## GaN (gallium nitride)
DFT-PBEsol results
single-crystal elastic constant C33: 382.9 GPa
single-crystal elastic constant C44: 92.21 GPa
Poisson's ratio (Voigt–Reuss–Hill average): 0.259
calculated Vickers hardness (empirical relation): 16.34 GPa
polycrystalline P-wave velocity: 7.375 km/s
S-wave velocity of the polycrystalline material: 4.205 km/s
experimental value: C33 = 398 GPa (wurtzite), C44 = 105 GPa (wurtzite, single crystal, bulk), Poisson's ratio = 0.255 (isotropic average of measured elastic constants), nanoindentation hardness = 15.5 GPa (wurtzite, 300 K), longitudinal speed of sound = 8 km/s (wurtzite), transverse speed of sound = 4.44 km/s (from the single-crystal elastic constants)

## wurtzite cadmium sulfide (P6_3mc)
revPBE+D3(BJ) results
single-crystal elastic constant C33: 84.33 GPa
single-crystal elastic constant C44: 10.26 GPa
Poisson's ratio (Voigt–Reuss–Hill average): 0.403
polycrystalline P-wave velocity: 3.926 km/s
S-wave velocity of the polycrystalline material: 1.581 km/s
Debye temperature from elastic wave velocities: 182.2 K
experimental value: C33 = 94.4 GPa (greenockite, single crystal, 298 K), C44 = 14.89 GPa (hexagonal (6mm), single crystal), Poisson's ratio = 0.38 (hexagonal, polycrystal, 293 K), longitudinal speed of sound = 4.5 km/s (single crystal, 300 K, piezoelectrically active mode), transverse speed of sound = 1800 m/s, or 1.8 km/s (hexagonal, point group 6mm, single crystal, shear mode), Debye temperature = 210 K (300 K)

## GaAlAsSb (P3m1), on the lattice of GaAlPSb
DFT-PBE results
single-crystal elastic constant C33: 141.4 GPa
single-crystal elastic constant C44: 26.42 GPa
Poisson's ratio (Voigt–Reuss–Hill average): 0.294
polycrystalline P-wave velocity: 4.906 km/s
S-wave velocity of the polycrystalline material: 2.650 km/s
Debye temperature from elastic wave velocities: 300.7 K

## Y2O3 (yttrium oxide) (P-4m2)
DFT-PBEsol results
single-crystal elastic constant C33: 212.6 GPa
single-crystal elastic constant C44: 27.70 GPa
Poisson's ratio (Voigt–Reuss–Hill average): 0.320
polycrystalline P-wave velocity: 6.080 km/s
S-wave velocity of the polycrystalline material: 3.126 km/s
Debye temperature from elastic wave velocities: 419.7 K
experimental value: Y2O3 (Ia-3): Poisson's ratio = 0.29 (ceramic, Raytran yttria), longitudinal speed of sound = 6.88 km/s (at room temperature, by a pulse-echo method, on a polycrystal), transverse speed of sound = 3.712 km/s (polycrystal, 99.7% dense, ultrasonic); Y2O3 (cubic, Ia-3): Debye temperature = 465 K (single crystal)

## LaYO3 (P3m1)
DFT-PBEsol results
single-crystal elastic constant C33: 151.8 GPa
single-crystal elastic constant C44: 72.03 GPa
Poisson's ratio (Voigt–Reuss–Hill average): 0.363
polycrystalline P-wave velocity: 5.457 km/s
S-wave velocity of the polycrystalline material: 2.528 km/s
Debye temperature from elastic wave velocities: 346.6 K

## YScAlN3 (P3m1)
DFT-PBEsol results
single-crystal elastic constant C33: 428.9 GPa
single-crystal elastic constant C44: 124.6 GPa

## InGaS2 (P4/mmm)
DFT-PBEsol results
single-crystal elastic constant C33: 137.3 GPa
single-crystal elastic constant C44: 22.22 GPa

## ordered AlP0.5As0.5 (P3m1)
DFT-PBEsol results
single-crystal elastic constant C33: 158.9 GPa
single-crystal elastic constant C44: 33.21 GPa
Poisson's ratio (Voigt–Reuss–Hill average): 0.280
calculated Vickers hardness (empirical relation): 6.175 GPa
polycrystalline P-wave velocity: 6.605 km/s
S-wave velocity of the polycrystalline material: 3.653 km/s

## ordered In0.5Al0.5Sb (P3m1)
DFT-PBE results
single-crystal elastic constant C33: 88.65 GPa
single-crystal elastic constant C44: 19.18 GPa
Poisson's ratio (Voigt–Reuss–Hill average): 0.263
calculated Vickers hardness (empirical relation): 3.531 GPa
polycrystalline P-wave velocity: 3.901 km/s
S-wave velocity of the polycrystalline material: 2.214 km/s

## B2SbAs (P-4m2)
PBEsol+D3(BJ) results
single-crystal elastic constant C33: 240.8 GPa
single-crystal elastic constant C44: 126.3 GPa
Poisson's ratio (Voigt–Reuss–Hill average): 0.171
calculated Vickers hardness (empirical relation): 16.11 GPa
polycrystalline P-wave velocity: 6.722 km/s
S-wave velocity of the polycrystalline material: 4.233 km/s

## cadmoselite (cadmium selenide)
DFT (r2SCAN) results
single-crystal elastic constant C33: 81.47 GPa
single-crystal elastic constant C44: 12.86 GPa
Poisson's ratio (Voigt–Reuss–Hill average): 0.368
polycrystalline P-wave velocity: 3.597 km/s
S-wave velocity of the polycrystalline material: 1.644 km/s
Debye temperature from elastic wave velocities: 179.8 K
experimental value: C33 = 84.3 GPa, C44 = 13.15 GPa (single crystal, 298 K), Poisson's ratio = 0.38 (polycrystal, 295 K, from pulse-echo speeds of sound), longitudinal speed of sound = 3.86 km/s (300 K), transverse speed of sound = 1.622 km/s (polycrystal, 295 K, ultrasonic pulse-echo), Debye temperature = 180 K

## B4 magnesium oxide
DFT-PBEsol results
single-crystal elastic constant C33: 105.1 GPa
single-crystal elastic constant C44: 61.58 GPa
Poisson's ratio (Voigt–Reuss–Hill average): 0.339
polycrystalline P-wave velocity: 7.716 km/s
S-wave velocity of the polycrystalline material: 3.811 km/s
Debye temperature from elastic wave velocities: 559.0 K
experimental value: MgO (Fm-3m): Debye temperature = 945 K (300 K, from elastic constants); MgO (phase not stated): Poisson's ratio = 0.18 (zero pressure); MgO (rock salt, Fm-3m): longitudinal speed of sound = 9.696 km/s (293 K, Hill average of single-crystal constants, resonance), transverse speed of sound = 6.039 km/s (293 K, Hill average of single-crystal constants, resonance)

## ZrSnTe4 (P-3m1)
PBE+D3(BJ) results
single-crystal elastic constant C33: 45.74 GPa
single-crystal elastic constant C44: 7.98 GPa

## ordered Sn0.5Ge0.5O (P4/nmm)
rVV10 results
single-crystal elastic constant C33: 38.71 GPa
single-crystal elastic constant C44: 21.88 GPa
Poisson's ratio (Voigt–Reuss–Hill average): 0.298

## wurtzite ZnS (P63mc), started as wurtzite
DFT-PBE results
single-crystal elastic constant C33: 137.0 GPa
single-crystal elastic constant C44: 27.60 GPa
experimental value: C33 = 140 GPa (single crystal, ultrasonic), C44 = 28 GPa (single crystal, ultrasonic)

## BN (P63/mmc)
rVV10 results
single-crystal elastic constant C33: 36.16 GPa
single-crystal elastic constant C44: 2.97 GPa
experimental value: C33 = 27 GPa (hexagonal layered, inelastic x-ray scattering), C44 = 2.52 GPa (hexagonal, pyrolytic)

## ordered AgCl0.5Br0.5 (R-3m)
DFT-PBEsol results
single-crystal elastic constant C33: 57.11 GPa
single-crystal elastic constant C44: 18.04 GPa
Poisson's ratio (Voigt–Reuss–Hill average): 0.426
polycrystalline P-wave velocity: 3.213 km/s
S-wave velocity of the polycrystalline material: 1.152 km/s
Debye temperature from elastic wave velocities: 139.8 K

## MgBr2 (magnesium bromide) (R-3m), in the unit cell of MgCl2
DFT (LDA) results
single-crystal elastic constant C33: 121.3 GPa
single-crystal elastic constant C44: 33.98 GPa
Poisson's ratio (Voigt–Reuss–Hill average): 0.309

## CuCl (copper(I) chloride) (P6_3mc), in the unit cell of CuBr
PBE+D4 results
single-crystal elastic constant C33: 43.95 GPa
single-crystal elastic constant C44: 10.17 GPa
Poisson's ratio (Voigt–Reuss–Hill average): 0.255
polycrystalline P-wave velocity: 3.152 km/s
S-wave velocity of the polycrystalline material: 1.807 km/s
Debye temperature from elastic wave velocities: 210.6 K
experimental value: unstrained CuCl (F-43m): Debye temperature = 179.3 K (calorimetric, heat capacity at 2-16 K extrapolated to 0 K); unstrained CuCl (zincblende, F-43m): Poisson's ratio = 0.396 (Hill average from single-crystal stiffnesses, ultrasonic pulse), longitudinal speed of sound = 3.512 km/s (Hill average from single-crystal stiffnesses, ultrasonic pulse), transverse speed of sound = 1.456 km/s (Hill average from single-crystal stiffnesses, ultrasonic pulse)

## TlBiTe2 (thallium bismuth telluride) (R-3m)
DFT-PBE results
single-crystal elastic constant C33: 36.91 GPa
single-crystal elastic constant C44: 23.21 GPa
Poisson's ratio (Voigt–Reuss–Hill average): 0.248
polycrystalline P-wave velocity: 2.591 km/s
S-wave velocity of the polycrystalline material: 1.499 km/s
Debye temperature from elastic wave velocities: 149.6 K

## ZrCuPb2 (P4/nmm)
DFT-PBE results
single-crystal elastic constant C33: 114.4 GPa
single-crystal elastic constant C44: 17.69 GPa
Poisson's ratio (Voigt–Reuss–Hill average): 0.348
polycrystalline P-wave velocity: 3.260 km/s
S-wave velocity of the polycrystalline material: 1.574 km/s
Debye temperature from elastic wave velocities: 186.5 K

## Ge9C (R3m)
DFT-PBE results
single-crystal elastic constant C33: 155.0 GPa
single-crystal elastic constant C44: 43.65 GPa
Poisson's ratio (Voigt–Reuss–Hill average): 0.217
calculated Vickers hardness (empirical relation): 6.977 GPa
polycrystalline P-wave velocity: 5.014 km/s
S-wave velocity of the polycrystalline material: 3.016 km/s

## trigonal tellurium (P3_221)
DFT-PBE results
single-crystal elastic constant C33: 63.10 GPa
single-crystal elastic constant C44: 29.26 GPa
Poisson's ratio (Voigt–Reuss–Hill average): 0.213
polycrystalline P-wave velocity: 2.585 km/s
S-wave velocity of the polycrystalline material: 1.561 km/s
Debye temperature from elastic wave velocities: 157.0 K
experimental value: C33 = 72.2 GPa (trigonal, single crystal), C44 = 31.8 GPa (single crystal), Poisson's ratio = 0.33 (hexagonal), longitudinal speed of sound = 2610 m/s (hexagonal, 293 K), transverse speed of sound = 1.41 km/s (polycrystal, 98% dense, ultrasonic pulse-echo), Debye temperature = 153 K (low temperature limit)

## AlB2N2P (P3m1)
DFT-PBEsol results
single-crystal elastic constant C33: 529.6 GPa
single-crystal elastic constant C44: 130.1 GPa
Poisson's ratio (Voigt–Reuss–Hill average): 0.238
calculated Vickers hardness (empirical relation): 20.42 GPa
polycrystalline P-wave velocity: 11.14 km/s
S-wave velocity of the polycrystalline material: 6.530 km/s